| Formula | Space group | System | Method | Remark | Result | experiment |
|---|---|---|---|---|---|---|
| rhombohedral SnPbSSe | R3m, no. 160 | - | DFT (PBE) | - | calculated density 6.599 g/cc; average nearest-neighbor distance ⟨dNN⟩ 2.983 Å; unit-cell edge length a 4.267 Å; c lattice constant 20.91 Å; average nearest-neighbor distance at the 6-coordinate Sn site 2.986 Å | - |
| monoclinic Ga2Al4As3Sb3 | Cm, no. 8 | -0.75% biaxial strain in the (100) plane | DFT (PBEsol) | - | mean atomic volume 25.6 Å^3/atom | - |
| rhombohedral vanadium tungsten titanium carbide V2WTi2C5 | R-3m, no. 166 | - | DFT (PBEsol) | - | calculated density 7.730 g/cc; average nearest-neighbor distance ⟨dNN⟩ 2.109 Å; unit-cell edge length a 2.994 Å; c lattice constant 36.65 Å; average nearest-neighbor distance at the 6-coordinate Ti site 2.131 Å | - |
| orthorhombic zirconium tantalum silicide ZrTaSi4 | Pmma, no. 51 | - | DFT (PBE) | - | density of states within about 0.4 eV of the Fermi energy 0.389 states/eV per atom | - |
| orthorhombic molybdenum boride Mo5B6 | Cmmm, no. 65 | +2% biaxial strain in the (010) plane | DFT (PBEsol) | - | unit-cell edge length a 3.127 Å; lattice constant b 21.96 Å; c lattice constant 3.195 Å; calculated density 8.244 g/cc; average nearest-neighbor distance ⟨dNN⟩ 2.054 Å; shortest Mo nearest-neighbour distance 2.284 Å | - |
| trigonal silver copper chloride AgCuCl2 | P3m1, no. 156 | - | SevenNet-l3i5+D3(BJ) (machine-learned potential) | without LO-TO splitting | ω_max(Γ) 268 cm-1 | - |
| TaNbO5 | Pmmm | - | DFT (PBEsol) | - | mean atomic volume 13.7 Å^3/atom | - |
| monoclinic platinum cobalt ruthenium silicide Pt2CoRuSi4 | Pm, no. 6 | - | DFT (PBE) | - | density of states within about 0.2 eV of the Fermi energy 0.255 states/eV per atom | - |
| tetragonal tin monoxide | - | - | DFT-LDA | - | density of states within about 0.2 eV of the Fermi energy 0.049 states/eV per atom | - |
| trigonal beryllium zinc oxide BeZnO2 | P3m1, no. 156 | - | HSE06 hybrid DFT | - | calculated lowest direct bandgap 2.715 eV | - |
| AgIn | P4/mmm | - | DFT (PBEsol) | - | density of states within about 0.2 eV of the Fermi energy 0.332 states/eV per atom; Fermi velocity averaged over the Fermi surface 12.01 10⁵ m/s | - |
| cubic ScPdSn intermetallic | F-43m, no. 216 | on the lattice of ThPdSn | WC | - | calculated energy band gap 0.00 eV | - |
| calcite-type cadmium carbonate | - | -3.6% biaxial strain in the (10-10) plane | DFT (PBE) | - | static dielectric constant κ 10.9 | - |
| InGa2As2Sb | P3m1 | +1.2% uniaxial strain along [1-100] | DFT (PBEsol) | - | energy difference ΔE with respect to the unstrained lattice 0.857 meV per atom; σ_uniaxial (tensile > 0) 0.907 GPa | - |
| hexagonal zinc sulfide | - | - | PBE0@PBE | - | calculated lowest direct bandgap 4.200 eV | band gap = 3.91 eV (2H, 2 K, gap at Gamma) |
| monoclinic LiAgCO3 | Pm, no. 6 | - | r2SCAN meta-GGA | - | calculated energy band gap 1.87 eV | - |
| germanium diselenide (GeSe2) | - | 2D sheet | DFT (PBEsol) | - | E_vac − EF 5.54 eV | - |
| corundum (alumina) | - | at 5 GPa | GW (G0W0 from PBE) | - | calculated energy band gap 9.12 eV | Al2O3 (R-3c) at ambient pressure: band gap = 8.8 eV |
| Tl2LiScF6 | Fm-3m | at 6 GPa | r2SCAN meta-GGA | - | effective mass of electrons 0.41 mₑ | - |
| trigonal HfPtSSe3 | P3m1, no. 156 | - | MACE-MPA-0 (machine-learned potential) | doubtful: it includes the strain energy of another functional's geometry | formation enthalpy -0.91 eV atom⁻¹ | - |
| tetragonal strontium titanium lead oxide Sr2TiPbO6 | P4/mmm, no. 123 | - | DFT-LDA | - | effective mass of electrons 0.21 mₑ | - |
| InAl3N4 | Cm | - | r2SCAN meta-GGA | doubtful | mh* (harmonic average over directions) 0.913 mₑ | - |
| orthorhombic barium zirconium titanium oxide Ba2ZrTiO6 | Amm2, no. 38 | +3% biaxial strain in the (001) plane | PET-OMat-S (machine-learned potential) | - | energy difference ΔE with respect to the unstrained lattice 21.32 meV per atom; mean in-plane stress (negative in compression) 7.468 GPa | - |
| hexagonal potassium zinc sulfide K6ZnS4 | P6_3mc, no. 186 | +1.5% uniaxial strain along [11-20] | DFT (PBEsol) | - | unit-cell edge length a 9.712 Å; c lattice constant 7.538 Å; calculated density 2.288 g/cc; average nearest-neighbor distance ⟨dNN⟩ 2.793 Å; shortest Zn nearest-neighbour distance 2.396 Å; longest Zn bond length in the first coordination shell 2.409 Å | unstrained K6ZnS4 (P63mc): a = 9.779, c = 7.623 Å (powder X-ray diffraction) |